Crystal	Symmetry	Case	Functional	Remark	Result	measured
V5GaGe2(101) slab	I4/mcm, #140	t_film = 4.3 Å	DFT (PBEsol)	-	near-Fermi-level density of states (DOS, window half-width ≈ 0.2 eV) 0.969 states/eV per atom	-
SrPd2Si2(100) slab	I4/mmm, #139	t_film = 8.5 Å	AM05	-	near-Fermi-level density of states (DOS, window half-width ≈ 0.2 eV) 0.635 states/eV per atom	-
Ti2Pt2Pd(100) slab	P4/mbm, #127	t_film = 3.6 Å	r2SCAN meta-GGA	-	near-Fermi-level density of states (DOS, window half-width ≈ 0.2 eV) 1.182 states/eV per atom	-
NbRu3Ge2(101) slab	P4/mmm, #123	t_film = 11.4 Å	r2SCAN meta-GGA	-	near-Fermi-level density of states (DOS, window half-width ≈ 0.2 eV) 0.518 states/eV per atom	-
RuFeIr3	-	(001) film, about 10 Å thick (on the ordered crystal's own axes), with Pd for the outermost Ir	BEEF-vdW	-	near-Fermi-level density of states (DOS, window half-width ≈ 0.2 eV) 1.274 states/eV per atom; spin polarization near E_F 4.40 %; maximum site-projected spin moment 2.215 Bohr magnetons	-
Au6Ag5Sn	-	(010)-oriented slab, approximately 9 Å in thickness, {11-20}-oriented in the parent hexagonal frame, palladium in place of the outermost silver	rMS-RPBEl	doubtful	near-Fermi-level density of states (DOS, window half-width ≈ 0.2 eV) 0.363 states/eV per atom	-
MnSi2	-	(001)-oriented slab, thickness of about 15 Å, with substitution of the outermost Si by Ge	HSEsol	-	near-Fermi-level density of states (DOS, window half-width ≈ 0.2 eV) 0.333 states/eV per atom; spin polarization near E_F -70.03 %; maximum site-projected spin moment 2.786 Bohr magnetons	-
TaCo2Al	Fm-3m, #225	-	OFR2	-	near-Fermi-level density of states (DOS, window half-width ≈ 0.2 eV) 0.233 states/eV per atom; average v_F 4.431 10⁵ m/s; spin polarization near E_F 99.97 %; maximum site-projected spin moment 1.054 Bohr magnetons	ordered moment = 0.75 μB (for Co)
AuCu5	-	(10-10)-oriented slab, approximately 12 Å in thickness, {11-20}-oriented in the parent hexagonal frame, nickel in place of the outermost copper	r2SCAN meta-GGA	-	near-Fermi-level density of states (DOS, window half-width ≈ 0.2 eV) 0.572 states/eV per atom; spin polarization near E_F -41.63 %; maximum site-projected spin moment 0.871 Bohr magnetons	-
ordered Hf0.5Zr0.5TaSi(100) slab	I4mm, #107	t_film = 9.5 Å	r2SCAN+SOC	-	near-Fermi-level density of states (DOS, window half-width ≈ 0.2 eV) 0.792 states/eV per atom	-
ScHfRhCo(110) slab	F-43m, #216	t_film = 8.9 Å	optB86b-vdW	-	near-Fermi-level density of states (DOS, window half-width ≈ 0.2 eV) 0.701 states/eV per atom; maximum site-projected spin moment 0.006 Bohr magnetons	-
Sr2Pd4As3	I-4m2, #119	-	SCAN+rVV10	doubtful	near-Fermi-level density of states (DOS, window half-width ≈ 0.2 eV) 0.474 states/eV per atom	-
NiCuAl3	-	(11-20)-oriented slab, thickness of about 8 Å, with substitution of the outermost Al by Co	DFT (PBEsol)	-	near-Fermi-level density of states (DOS, window half-width ≈ 0.2 eV) 0.762 states/eV per atom; spin polarization near E_F -20.63 %; maximum site-projected spin moment 1.100 Bohr magnetons	-
CaRu2C2	I4/mmm	(100) surface, 5.7 Å film	DFT (PBEsol)	-	near-Fermi-level density of states (DOS, window half-width ≈ 0.2 eV) 0.477 states/eV per atom	-
HfPd2Cu(100) slab	I4/mmm, #139	t_film = 5.9 Å	HISS+SOC	-	near-Fermi-level density of states (DOS, window half-width ≈ 0.2 eV) 0.667 states/eV per atom	-
Ti6Ru5Ir	Immm	(001) surface, 19.4 Å film	DFT (PBEsol)	-	near-Fermi-level density of states (DOS, window half-width ≈ 0.2 eV) 0.511 states/eV per atom	-
TiMo3(110) slab	Fm-3m, #225	t_film = 4.4 Å	DFT (PBEsol)	doubtful	near-Fermi-level density of states (DOS, window half-width ≈ 0.2 eV) 1.085 states/eV per atom	-
Na6CdGe2	C2/m	-	HSE06 hybrid DFT	-	near-Fermi-level density of states (DOS, window half-width ≈ 0.2 eV) 0.049 states/eV per atom	-
NbRuP(001) slab	Pnma, #62	t_film = 3.6 Å	DFT-LDA	-	near-Fermi-level density of states (DOS, window half-width ≈ 0.2 eV) 1.056 states/eV per atom	-
CoTe	P4/nmm	-	rVV10	-	near-Fermi-level density of states (DOS, window half-width ≈ 0.2 eV) 1.026 states/eV per atom; average v_F 2.852 10⁵ m/s	-
Ta2W	-	(001)-oriented slab, thickness of about 10 Å, with substitution of the outermost Ta by Nb	HSEsol	-	near-Fermi-level density of states (DOS, window half-width ≈ 0.2 eV) 0.622 states/eV per atom	-
Bi2CuO4	I4/mmm	(100) surface, 5.9 Å film	r2SCAN meta-GGA	-	near-Fermi-level density of states (DOS, window half-width ≈ 0.2 eV) 0.238 states/eV per atom	-
RuB2	-	(110)-oriented slab, thickness of about 7 Å, with substitution of the outermost B by Al	r2SCAN meta-GGA	-	near-Fermi-level density of states (DOS, window half-width ≈ 0.2 eV) 0.191 states/eV per atom	-
Hf2NiZnN(100) slab	P4/nmm, #129	t_film = 13.6 Å	r2SCAN meta-GGA	-	near-Fermi-level density of states (DOS, window half-width ≈ 0.2 eV) 0.428 states/eV per atom	-
TiPd	-	(010) film, about 11 Å thick (on the ordered crystal's own axes)	r2SCAN meta-GGA	-	near-Fermi-level density of states (DOS, window half-width ≈ 0.2 eV) 1.217 states/eV per atom	-
Ti3C2O(010) slab	C2/m, #12	t_film = 13.6 Å	r2SCAN+D3(BJ)-ATM	-	near-Fermi-level density of states (DOS, window half-width ≈ 0.2 eV) 0.394 states/eV per atom	-
Hf2MoPd	Fm-3m	(110) surface, 4.6 Å film	HSE06 hybrid DFT	doubtful	near-Fermi-level density of states (DOS, window half-width ≈ 0.2 eV) 0.515 states/eV per atom	-
MgRu2Sn2	P4/mbm	-	DFT (PBEsol)	-	near-Fermi-level density of states (DOS, window half-width ≈ 0.2 eV) 0.389 states/eV per atom; shear modulus (VRH average) 53.56 GPa; Hill-averaged Young's modulus 143.4 GPa; C11 194.9 GPa; C12 144.8 GPa; C13 101.0 GPa	-
MnFeAl2(100) slab	I-4m2, #119	t_film = 3.6 Å	DFT (PBEsol)	-	near-Fermi-level density of states (DOS, window half-width ≈ 0.2 eV) 0.522 states/eV per atom; spin polarization near E_F 44.63 %; maximum site-projected spin moment 2.513 Bohr magnetons	-
Au8Sn	I4/mmm	(001) surface, 8.2 Å film	DFT (PBEsol)	doubtful	near-Fermi-level density of states (DOS, window half-width ≈ 0.2 eV) 0.277 states/eV per atom	-
Ir2Rh7(11-20) slab	P-31m, #162	t_film = 9.3 Å	r2SCAN+SOC	-	near-Fermi-level density of states (DOS, window half-width ≈ 0.2 eV) 1.275 states/eV per atom	-
ScCuGe(10-10) slab	P-62m, #189	t_film = 22.3 Å	HISS	-	near-Fermi-level density of states (DOS, window half-width ≈ 0.2 eV) 0.105 states/eV per atom	-